GGA-PBEsol gives MoSn2 [P6222, #180] a formation enthalpy of 0.10 eV atom⁻¹.

RPBE gives AuCrS2 [P-3m1, #164] (remark: doubtful: it includes the strain energy of another functional's geometry) a formation enthalpy of -0.17 eV atom⁻¹.

SevenNet-l3i5 (machine-learned potential) predicts that ZrSiSe4 [Cmmm, #65] has a formation enthalpy of -0.63 eV atom⁻¹.

LDA gives Cs4Sb3Cl3 [Cm, #8] (remark: doubtful: it includes the strain energy of another functional's geometry) a formation enthalpy of -1.11 eV atom⁻¹.

GGA-PBEsol gives Mg2Cd [Fm-3m, #225] a formation enthalpy of 0.04 eV atom⁻¹.

PBE+U predicts that Sr2FeSn2O7 [P-421m] has a formation enthalpy of -2.29 eV atom⁻¹.

GGA-PBEsol predicts that ScGa2AlN4 [P-42m, #111] has a formation enthalpy of -1.04 eV atom⁻¹.

GGA-PBE predicts that Ho2SmMn2Si7 [Amm2, #38] has a formation enthalpy of -0.53 eV atom⁻¹.

SevenNet-0 (machine-learned potential) gives Hf2TiNb2N5 [Immm, #71] a formation enthalpy of -1.48 eV atom⁻¹.

PET-MAD-S 1.6 (machine-learned potential) predicts that TaWGe2Si2 [C2/m, #12] has a formation enthalpy of -0.13 eV atom⁻¹.

GGA-PBE predicts that hexagonal iron germanide [P6/mmm, #191] (spins ferromagnetic) (remark: doubtful: it includes the strain energy of another functional's geometry) has a formation enthalpy of -0.11 eV atom⁻¹.

LDA gives LiPtAgGa [F-43m, #216] a formation enthalpy of -0.45 eV atom⁻¹.

PET-OMat-S (machine-learned potential) gives TaNbVSi6 [P2, #3] a formation enthalpy of -0.48 eV atom⁻¹.

optB88-vdW predicts that hafnium diselenide [Pa-3, #205] has a formation enthalpy of -1.12 eV atom⁻¹.

PBE+D3(BJ) predicts that germanium disulfide [Pa-3, #205] has a formation enthalpy of -0.09 eV atom⁻¹. Experimentally, GeS2 (P21/c) has a formation enthalpy of -125 kJ/mol (at 298 K, by fluorine bomb calorimetry).

MACE-MPA-0+D3(BJ) (machine-learned potential) predicts that Cs2Sn2Br3I3 [Pmmm, #47] has a formation enthalpy of -1.38 eV atom⁻¹.

SevenNet-0 (machine-learned potential) gives Ba3LaTa3O12 [R3m] a formation enthalpy of -3.09 eV atom⁻¹.

LDA predicts that TaW2Co2 [I4/mmm, #139] has a formation enthalpy of 0.04 eV atom⁻¹.

revPBE predicts that AlC2N [Pmm2, #25] (remark: doubtful: it includes the strain energy of another functional's geometry) has a formation enthalpy of 0.46 eV atom⁻¹.

LDA predicts that IrPdGe [P-62m, #189] (remark: doubtful: it includes the strain energy of another functional's geometry) has a formation enthalpy of -0.22 eV atom⁻¹.

MACE-MPA-0 (machine-learned potential) gives YGe2NbO8 [I-4, #82] a formation enthalpy of -2.45 eV atom⁻¹.

SCAN gives hafnium silicate [F-43m, #216] a formation enthalpy of -3.33 eV atom⁻¹. As measured, HfSiO4 (I41/amd) has a formation enthalpy of -2050 kJ/mol (powder, 298 K, drop solution calorimetry).

GGA-PBEsol gives LuPtCu4 [F-43m] a formation enthalpy of -0.43 eV atom⁻¹.

MACE-MPA-0 (machine-learned potential) predicts that Fe2Ni [I4/mmm, #139] (started as Fmmm) has a formation enthalpy of 0.00 eV atom⁻¹.

PBEsol+D3(BJ) gives In2Ga5As7 [Cm, #8] (Cm order with 48% unlike pairs) (remark: doubtful: it includes the strain energy of another functional's geometry) a formation enthalpy of -0.19 eV atom⁻¹.

PET-MAD-S 1.6 (machine-learned potential) gives NbRu [R-3m, #166] (remark: doubtful: it relaxed to a cell whose proportions differ from the given one's by over 8%) a formation enthalpy of -0.05 eV atom⁻¹.

SevenNet-l3i5 (machine-learned potential) gives MoReC2Se2 [P2/m, #10] a formation enthalpy of 0.54 eV atom⁻¹.

GGA-PBEsol gives Nb2TaCN2 [P3m1, #156] a formation enthalpy of -1.03 eV atom⁻¹.

GGA-PBE gives Rh2CuAl5 [Pm, #6] a formation enthalpy of -0.51 eV atom⁻¹.

LDA gives PbZnSeTe [R3m, #160] a formation enthalpy of -0.30 eV atom⁻¹.

GGA-PBE gives zinc blende gallium phosphide a formation enthalpy of -0.41 eV atom⁻¹. Measurements on it find a formation enthalpy of -24.4 kcal/mol (sphalerite, 298 K, dissociation pressure).

PET-OMat-S (machine-learned potential) predicts that In3B5N8 [Imm2, #44] (remark: doubtful: it includes the strain energy of another functional's geometry) has a formation enthalpy of 0.08 eV atom⁻¹.